DFT results

## chalcopyrite CuAlS2 [I-42d]
HSE06 results
hole Fermi surface complexity factor (HSE06): 0.9
m_h* in the lightest direction (HSE06): 1.06 m₀
largest eigenvalue of the HSE06 hole effective mass tensor: 1.61 m₀
smallest HSE06-calculated vertical energy distance from the hole band to the next band near the VB edge: 0.15 eV
assured N_v*K* for holes (HSE06): 0.9
assured HSE06 hole DOS effective mass: 1.31 m₀

## Zn3(BO3)2 [P-1], (110) surface, against: CdTe
r²SCAN+rVV10 results
depth of the valence band maximum below the vacuum level in semilocal DFT: 7.13 eV
χ (semilocal DFT): 3.66 eV

## Pt₁₂AlSn₈Sb₃Te₁₂ [P1]
r²SCAN+rVV10 results
G: 57 GPa
Young's modulus of elasticity: 146 GPa

## Ag₁₁V₁₂O₃₆ [C2]
r²SCAN+U results
remark: the magnetic order is undecided
maximum on-site magnetic moment: 0.12 μB
saturation magnetization: 0.01 T
Fermi-level spin polarization magnitude: 69 %
FM stabilisation energy against the most favourable competing order: 3 meV per magnetic atom

## La2Ni2Se [P63/mmc], (11-28) surface
r²SCAN results
electron work function: 2.86 eV

## AgUO2(BO3) [Pbcm]
HSE06 results
theoretical band-gap energy: 3.16 eV

## Mn₃Hf(SeO₃)₈ [P1̄]
HSE06 results
crystal density: 4.05 g/cc
energy relative to the most stable decomposition products: 9 meV per atom

## TlBa₂TaNb₂O₁₀ [Pmma]
r²SCAN results
enthalpy of formation: -2.95 eV atom⁻¹

## Na₃LiF₄ [Pm3̄m]
TDDFT on the F centre (PBE0, in an embedded cluster) results
mean F-band absorption energy E_abs from time-dependent DFT: 4.43 eV
lowest F-center absorption energy (TDDFT): 4.43 eV
F-center band splitting (TDDFT): 0.00 eV

## HfTe [P6̄m2], dilute Cu impurity
r²SCAN results
enthalpy of dissolution per Cu atom: 1.80 eV
Cu solution enthalpy at saturation: 1.95 eV
Cu-induced volume change per dopant atom: -5.7 Å3
heat of solution at saturation minus that from the element: 0.15 eV

## ZrPb [Cmcm]
r²SCAN results
net spin moment: 0.00 Bohr magnetons per atom

## TaRh₃Al₂(102) surface [P4/mmm]
r²SCAN results
γ_surf: 2.53 J/m^2

## Na₂BiNbO₆ [R3]
r²SCAN results
theoretical direct band gap: 2.06 eV

## RaHfN₂ [I4̄2d]
r²SCAN results
electronic dielectric permittivity ε_el (r2SCAN meta-GGA): 5.90

## VMo₂B₄ [Immm]
r²SCAN results
enthalpy of formation: -0.61 eV atom⁻¹

## Ge₃I₄Br₂ [C2/m]
r²SCAN+rVV10 results
G: 9 GPa
Young's modulus of elasticity: 22 GPa

## Sr₃In₂O₅Cl₂ [Cmc2₁]
r²SCAN+rVV10 results
cell volume per atom: 17.2 Å3/atom

## CuSc₂Hf₂N₅(0001) surface [R3̄m]
r²SCAN results
remark: may be polar
γ_surf: 2.36 J/m^2

## NbSbO₄ [Pna2₁]
r²SCAN results
cell volume per atom: 13.6 Å3/atom
measured: volume 13.47 Å³/atom (diffraction)

## Rb₄Li₈Bi₃ [P3̄m1]
r²SCAN+rVV10 results
bulk elastic modulus: 10 GPa

## Sc₆B₈NF [P2₁/m]
r²SCAN results
degree of elongation of the equilibrium particle shape: 1.1
ECS flatness: 1.36
Wulff area fraction of the main facet family: 25 %
weighted surface energy of the Wulff shape: 2.00 J/m^2
formation energy at a particle size of 5 nm: -1.100 eV atom⁻¹
sphericity of the Wulff shape: 0.92

## La₂Ti₂Si₂O₁₁(101̄) surface [P2₁/c]
r²SCAN results
remark: perhaps lowered by a distortion
γ_surf: 1.07 J/m^2

## HgCd₅Te₆ [P31m]
r²SCAN+rVV10 results
bulk elastic modulus: 42 GPa

## RhV₃O₉ [P6₃/mmc]
r²SCAN results
crystal density: 2.61 g/cc
energy relative to the most stable decomposition products: 16 meV per atom
cohesive energy E_c: 5.64 eV atom⁻¹